Computed values

r2SCAN meta-GGA gives MgMn2Se3 in P63/mcm, No. 193 a V/N of 20.1 Å3/atom.

r2SCAN+rVV10 gives La2Ni2Se5 in C2, No. 5 a V/N of 22.0 Å3/atom.

HSE06 hybrid DFT predicts that MnRu2O6 in P-31m, No. 162 has a V/N of 10.9 Å3/atom.

r2SCAN+U gives Fr2BiCu3F11 in Cm, No. 8 a V/N of 17.5 Å3/atom.

Experimentally, Mg3Ru2 (P4132) has a volume of 16.63 Å³/atom (diffraction). r2SCAN meta-GGA gives Mg3Ru2 in P4132 a V/N of 16.5 Å3/atom.

r2SCAN+rVV10 gives CsCe(CO3)2 in C2/c a V/N of 15.2 Å3/atom.

r2SCAN+rVV10 gives CoTa2S6 in P21/m, No. 11 a V/N of 18.8 Å3/atom.

r2SCAN+rVV10 predicts that SrMg4O5 in I4, No. 79 has a V/N of 11.4 Å3/atom.

Measurements on Ir (Fm-3m) find a volume of 14.15 Å³/atom (diffraction). r2SCAN meta-GGA gives hcp Ir in P63/mmc, No. 194 (spin-unpolarized) a V/N of 14.3 Å3/atom.

r2SCAN meta-GGA predicts that Mg3SbN in P63/mmc, No. 194 has a V/N of 16.8 Å3/atom.

r2SCAN+rVV10 predicts that ScMg3TiSb4 in Pm has a V/N of 24.9 Å3/atom.

r2SCAN meta-GGA predicts that WFeSi in F-43m, No. 216 has a V/N of 13.9 Å3/atom.

r2SCAN meta-GGA gives EuYBiAuO6 in P1, No. 1 a V/N of 14.4 Å3/atom.

r2SCAN meta-GGA predicts that Sr3AlWN5 in P21, No. 4 has a V/N of 16.7 Å3/atom.

r2SCAN meta-GGA gives Hf3WN6 in I212121, No. 24 a V/N of 12.3 Å3/atom.

r2SCAN meta-GGA gives AgNbO4 in P2/c, No. 13 a V/N of 12.2 Å3/atom.

r2SCAN meta-GGA predicts that ZnAl2Si2 in Cmcm, No. 63 has a V/N of 17.6 Å3/atom.

r2SCAN+rVV10 predicts that Sr6(O2)7 in C2/m, No. 12 has a V/N of 13.9 Å3/atom.

r2SCAN meta-GGA predicts that Ca3RuO5 in P21, No. 4 has a V/N of 13.4 Å3/atom.

r2SCAN meta-GGA gives Hf2SiAs3 in P-4m2 a V/N of 18.1 Å3/atom.

r2SCAN meta-GGA gives Cu2Ti2O5 in P-1, No. 2 a V/N of 11.9 Å3/atom.

HSEsol predicts that KNa2Sb in P-3m1, No. 164 has a V/N of 32.5 Å3/atom.

r2SCAN meta-GGA predicts that Sc3Fe3Si2B in P-62m has a V/N of 14.7 Å3/atom.

r2SCAN meta-GGA gives Ba2LuO3(O2) in Pmmn a V/N of 16.7 Å3/atom.

Experimentally, ZrOS (P213) has a volume of 15.40 Å³/atom (diffraction). r2SCAN meta-GGA predicts that PbFCl-type ZrOS has a V/N of 13.8 Å3/atom.

Experimentally, Zn2Mn2Nb2O9 (P3c1) has a volume of 11.46 Å³/atom (diffraction). r2SCAN+U predicts that Zn2Mn2Nb2O9 in P-3c1 has a V/N of 11.4 Å3/atom.

r2SCAN meta-GGA gives MoRh2Cu in C2/m, No. 12 a V/N of 13.7 Å3/atom.

r2SCAN+rVV10 predicts that AgBiRuO4 in P-1, No. 2 has a V/N of 13.0 Å3/atom.

r2SCAN meta-GGA predicts that TiCr4B10 in P-6m2, No. 187 has a V/N of 7.9 Å3/atom.

r2SCAN+U gives BaNi4O8 in P-3m1, No. 164 a V/N of 13.2 Å3/atom.

r2SCAN meta-GGA predicts that NbGe5 in P-1, No. 2 has a V/N of 19.8 Å3/atom.

r2SCAN+rVV10 gives Ag22Cd14Zn8S9 in Amm2, No. 38 a V/N of 18.7 Å3/atom.